Simulation summary

Calculations on monoclinic Ga4P2AsSb (No. 6) (lattice fixed to that of In4P2AsSb) with r²SCAN yield a calculated bandgap energy of 0.00 eV.

Calculations on W6CdSnSe6 (P-6) with LDA yield a calculated bandgap energy of 0.00 eV.

With RPBE, we obtain for ZnNiBi2 (P-3m1) a calculated bandgap energy of 0.00 eV.

With GGA-PBEsol, we obtain for hexagonal NiNb (No. 187) a calculated bandgap energy of 0.00 eV.

With revPBE, we obtain for trigonal ordered HfS1.75Se0.25 (No. 156) (-2.25% (0001) biaxial strain, out-of-plane dimension fixed) a calculated bandgap energy of 0.55 eV.

Calculations on monoclinic MgGeN2 (No. 14) ((010) biaxial strain, ε = -2%) with HSE06 yield a calculated bandgap energy of 3.82 eV. Experiment gives MgGeN2 (Pna21) a band gap of 4.28 eV (film, optical transmittance).

With r²SCAN, we obtain for cubic HgCsBr3 (No. 221) (0.5 GPa) a calculated bandgap energy of 0.00 eV. As measured, HgCsBr3 (trigonal noncentrosymmetric, P32) at ambient pressure has a band gap of 3.0 eV (powder, UV-vis diffuse reflectance).

Calculations on orthorhombic NbZr2VSi4 (No. 47) with GGA-PBE yield a calculated bandgap energy of 0.00 eV.

With LDA, we obtain for KCuO (I4/mmm) a calculated bandgap energy of 1.24 eV.

With B3LYP, we obtain for tetragonal ordered HgSe0.8Te0.2 (No. 119) (under uniaxial strain of +2% in the [001] direction, other dimensions fixed) a calculated bandgap energy of 0.00 eV.

With HSE06@PBE, we obtain for orthorhombic AlInAsSb (No. 25) ((100) biaxial strain, ε = -1.5%) a calculated bandgap energy of 0.81 eV.

With LDA, we obtain for CdZnSSe (P3m1) a calculated bandgap energy of 0.79 eV. In the lab, Cd0.5Zn0.5S0.5Se0.5 (wurtzite, P63mc) shows a band gap of 2.43 eV (film, 300 K, optical transmission).

Calculations on Na4B2O5 (C2/c) (+1% biaxial strain in the (100) plane) with HSE06@PBE yield a calculated bandgap energy of 5.30 eV.

Calculations on trigonal ordered CdSe0.5Te0.5 (No. 156) with HSE06@PBE yield a calculated bandgap energy of 0.94 eV.

Calculations on rutile GeO2 ((001) biaxial strain, ε = +1.5%) with HSE06@PBE yield a calculated bandgap energy of 2.85 eV. In the lab, unstrained GeO2 (rutile, P42/mnm) shows a band gap of 4.68 eV (10 K, optical absorption).

Calculations on trigonal ordered WS0.25Se1.75 (No. 156) with r²SCAN yield a calculated bandgap energy of 0.86 eV.

Calculations on ilmenite-type NbNaO3 with GLLB-SC yield a calculated bandgap energy of 6.78 eV. As measured, NbNaO3 (perovskite, Pbcm) has a band gap of 3.3 eV.

Calculations on CdP4 (P21/c) (+2.25% uniaxial strain along [001]) with r²SCAN yield a calculated bandgap energy of 0.53 eV. In experiments on unstrained CdP4 (monoclinic, P21/c), the band gap is 1.0 eV.

With GGA-PBE, we obtain for rhombohedral ordered Al0.5Ga1.5O3 (No. 146) ((0001) biaxial strain, ε = -1.5%) a calculated bandgap energy of 3.22 eV. Measurements on Al0.5Ga1.5O3 (alloy, monoclinic beta, C2/m) find a band gap of 5.15 eV (film, XPS energy loss onset).

Calculations on tetragonal In3Ru (No. 136) with LDA yield a calculated bandgap energy of 0.23 eV.

With GGA-PBE, we obtain for FeSi-type OsSi a calculated bandgap energy of 0.50 eV. In experiments on it, the band gap is 0.34 eV (cubic).

With GFN1-xTB (tight binding), we obtain for monoclinic ordered Hf0.25Ti0.75O2 (No. 12) (-1.5% uniaxial strain parallel to [010]) a calculated bandgap energy of 1.44 eV.

With GGA-PBE, we obtain for monoclinic CuAuNa4P2 (No. 12) a calculated bandgap energy of 0.53 eV.

With AM05, we obtain for tetragonal scheelite VBiO4 (input structure in space group C2/c) a calculated bandgap energy of 2.20 eV.